With r2SCAN, we obtain for Cs2RbYH6 [#225] a volume of 24 Å³ per atom.
Calculations on Zn4Te5S [#59] (no spin) with r2SCAN yield a volume of 27 Å³ per atom.
Calculations on Ir5Ge3 [I4/mcm] with r2SCAN yield a volume of 15 Å³ per atom.
Calculations on BaCa2N2 [#164] with r2SCAN yield a volume of 20 Å³ per atom.
Calculations on Y2ZrRu2Ag2 [I4/mmm] with r2SCAN yield a volume of 20 Å³ per atom.
With r2SCAN+rVV10, we obtain for CaIn2TeSe6 [C2/m] a volume of 28 Å³ per atom.
Calculations on Ga16RhSn6TaO40 [#1] with r2SCANh yield a volume of 12 Å³ per atom.
With r2SCAN, we obtain for LiRu [#164] a volume of 15 Å³ per atom.
Calculations on Er4Mg3Si2 [#10] with r2SCAN yield a volume of 24 Å³ per atom.
With HSEsol, we obtain for CuAg7In24As16Se16 [P-42m] a volume of 27 Å³ per atom.
Calculations on Zn2Ga4Se5S3 [Cm] with r2SCAN yield a volume of 23 Å³ per atom.
Calculations on Hf2O3(OH)2 [#14] with r2SCAN yield a volume of 10 Å³ per atom.
With r2SCAN+U+rVV10, we obtain for TlCu3O2 [#166] a volume of 16 Å³ per atom.
Calculations on Cu2ZnSiTe4 [#31] with r2SCAN+rVV10 yield a volume of 26 Å³ per atom.
With r2SCAN+rVV10, we obtain for Mg2HfTiN4 [#5] a volume of 10 Å³ per atom.
With r2SCAN+rVV10, we obtain for ScAl2AsTe3 [#156] a volume of 29 Å³ per atom.
With r2SCAN, we obtain for SrLaGa3O7 [#35] a volume of 14 Å³ per atom.
Calculations on BaCa2H6 [#129] with r2SCAN yield a volume of 15 Å³ per atom.
With r2SCAN, we obtain for ThW2SiC [#63] a volume of 17 Å³ per atom.
With HSEsol, we obtain for Li4Sr2CaSi2N6 [#12] a volume of 12 Å³ per atom.
Calculations on Hf11Au6N6 [#59] with r2SCAN yield a volume of 15 Å³ per atom.
With r2SCAN+rVV10, we obtain for scandium sesquiselenide [#70] a volume of 24 Å³ per atom.
With r2SCAN+rVV10, we obtain for CuHg3Br7 [#148] a volume of 28 Å³ per atom.
With r2SCAN, we obtain for CaSc4InN3 [#63] a volume of 17 Å³ per atom.
With r2SCAN, we obtain for ZrSiSb [#139] a volume of 20 Å³ per atom.
Experiment gives SrNb2O6 (P21/c) a volume of 13.18 Å³/atom (diffraction). Calculations on strontium metaniobate [#38] with r2SCAN yield a volume of 14 Å³ per atom.
With r2SCAN, we obtain for Hf9Ta7N24 [#148] a volume of 12 Å³ per atom.
Calculations on YI2 [P-3m1] with r2SCAN+rVV10 yield a volume of 36 Å³ per atom.
With r2SCAN+rVV10, we obtain for Y7N6F2 [#166] a volume of 14 Å³ per atom.
With HSE06, we obtain for Na6Si2H5S4F [#5] a volume of 17 Å³ per atom.
With r2SCAN, we obtain for La2CdP4 [#4] a volume of 24 Å³ per atom.
Calculations on IrTa7Nb7ReO40 [#8] with r2SCANh yield a volume of 18 Å³ per atom.